1. orthorhombic TiZrCoSi2 (space group F222, orthorhombic): hybrid DFT (HSE06) computed band-gap energy 0.00 eV
2. rhombohedral CsClF6 (space group R-3, rhombohedral): evGW0@PBEsol computed band-gap energy 7.16 eV
3. Ag2In2STe3 (space group C2): vdW-DF2 computed band-gap energy 0.00 eV
4. Zr2Te (space group C2/m), (100) surface, 15.2 Å film: DFT (LDA) computed band-gap energy 0.00 eV
5. ScAuAg, slab model of the (110) surface, ~7 Å thick, outermost Ag replaced by Pd: HISS computed band-gap energy 0.00 eV
6. monoclinic V4W5 (001) (space group C2/m, monoclinic), 6.5 Å thick film: hybrid DFT (HSE06) computed band-gap energy 0.00 eV
7. BaZrO3 (space group I4/mcm): DD-RSH-CAM computed band-gap energy 5.78 eV; vs observed: BaZrO3 (Pm-3m): band gap 4.97 eV (powder, 295 K, diffuse reflectance)
8. tetragonal TiTaCo2 (110) (space group P4/mmm, tetragonal), 8.0 Å thick film: hybrid DFT (HSE06) computed band-gap energy 0.00 eV
9. Au2Ag8Zn, slab model of the (001) surface, thickness t ≈ 12 Å (ordered-cell indices), Cu substitution at the outermost Ag sites: hybrid DFT (HSE06) computed band-gap energy 0.00 eV
10. monoclinic Ni2ZnPb4 (space group C2/m, monoclinic): hybrid DFT (HSE06) computed band-gap energy 0.00 eV
11. InSn2, (001) film, about 7 Å thick, with Si for the outermost Sn: hybrid DFT (HSE06) computed band-gap energy 0.00 eV
12. tetragonal Hf4SiP (101) (space group P4/mcc, tetragonal), 6.0 Å thick film: r2SCAN+SOC computed band-gap energy 0.00 eV
13. cubic Rb2ReCl6 (space group Fm-3m, cubic): GW (G₀W₀@r2SCAN) (remark: not the ground state) computed band-gap energy 3.94 eV
14. monoclinic Tl2HfSe3 (space group P21/m, monoclinic), freestanding sheet, 2 layers thick: DFT (r2SCAN) computed band-gap energy 0.89 eV
15. tetragonal Mg5PdCu4 (110) (space group P4/mmm, tetragonal), 8.8 Å thick film: hybrid DFT (HSE06) computed band-gap energy 0.00 eV
16. rhombohedral Sn2Ge3SeTe4 (11-20) (space group R3m, rhombohedral), 8.7 Å thick film: hybrid DFT (HSE06) computed band-gap energy 1.18 eV
17. TlGeSbBr6 (space group P312), (11-20) surface, 10.7 Å film: hybrid DFT (HSE06) (remark: doubtful: the cells may differ in a second way, such as a distortion that only some of them made, so their differences needn't come from the stated change) computed band-gap energy 3.00 eV
18. trigonal BaCa2Br6 (11-20) (space group P-31m, trigonal), 7.4 Å thick film: vdW-DF2 computed band-gap energy 3.96 eV
19. rhombohedral Mn2SSe2 (space group R-3m, rhombohedral), freestanding sheet, 1 monolayer: PBEsol+DMFT computed band-gap energy 0.00 eV
20. hexagonal PtAuAg2 (11-20) (space group P-6m2, hexagonal), 5.6 Å thick film: DFT (LDA) computed band-gap energy 0.00 eV
21. rhombohedral InGa2BAs4 (11-20) (space group R3m, rhombohedral), 7.8 Å thick film: hybrid DFT (HSE06) computed band-gap energy 1.40 eV
22. rhombohedral KO3I: DFT (r2SCAN) computed band-gap energy 2.88 eV; vs observed: KO3I (P1): optical gap 4.02 eV (single crystal, 298 K, optical absorption edge)
23. tetragonal SrPdP (100) (space group I41md, tetragonal), 8.4 Å thick film: DFT (r2SCAN) computed band-gap energy 0.00 eV
24. trigonal Y3Sb2S (10-10) (space group P-3m1, trigonal), 3.6 Å thick film: hybrid DFT (HSE06) computed band-gap energy 0.00 eV
25. cubic zirconium nitride (001), 20.5 Å thick film: DFT (r2SCAN) computed band-gap energy 0.00 eV; vs observed: bulk ZrN (NaCl type, Fm-3m): band gap 0 eV (a metal, no gap)
26. trigonal Y3GeTe2 (space group P-3m1, trigonal): DFT (LDA) computed band-gap energy 0.00 eV
27. Mn2AuC (space group R-3m): HSE03 computed band-gap energy 0.00 eV
28. monoclinic LiBeN (001) (space group P21/c, monoclinic), 11.8 Å thick film: HISS computed band-gap energy 3.11 eV
29. BaV2CoO8 (space group P-3): PBEsol+DMFT computed band-gap energy 0.42 eV
30. tetragonal Al2GeSe (110) (space group I-42d, tetragonal), 10.1 Å thick film: r2SCAN+rVV10 computed band-gap energy 0.77 eV
31. tetragonal RhNi2Al3 (110) (space group P4/mmm, tetragonal), 12.3 Å thick film: DFT (r2SCAN) computed band-gap energy 0.00 eV
32. hexagonal Ti3Ir2NiGa3 (space group P-62m, hexagonal): HLE17 computed band-gap energy 0.00 eV